Simulation summary

compound, symmetry, system, functional, remark, highest Γ-point phonon frequency [cm⁻¹], observed
LaAlSi, "I4₁md, no. 109", -, MACE-MPA-0 (machine-learned potential), without LO-TO splitting, 403, "highest zone-centre phonon = 422 cm⁻¹ (body-centered tetragonal, LaPtGe-type, single crystal, 300 K, polarized Raman spectroscopy)"
LaPdMnGe₂, "I4̄m2, no. 119", pressurized to 20 GPa, DFT (PBEsol), without LO-TO splitting, 287, -
Si₃C, "P3̄m1, no. 164", uniaxially strained by +2% along [112̄0], DFT (PBEsol), without LO-TO splitting, 733, -
Pb4SSe2Te, P4/mmm, -0.5% biaxial strain in the (001) plane, r2SCAN meta-GGA, without LO-TO splitting, 177, -
GeSSe, "I2₁2₁2₁, no. 24", -, PET-MAD-S 1.6 (machine-learned potential), without LO-TO splitting, 372, -
ZrRhPdCu, "Pmmm, no. 47", constrained to the ZrRhPdAu lattice, HSE06 hybrid DFT, without LO-TO splitting, 180, -
BaPtZn, "P6₃/mmc, no. 194", -, DFT (PBEsol), without LO-TO splitting, 179, -
V₂Al₃, "C2/m, no. 12", uniaxially strained by -2% along [001], DFT (PBEsol), without LO-TO splitting, 378, -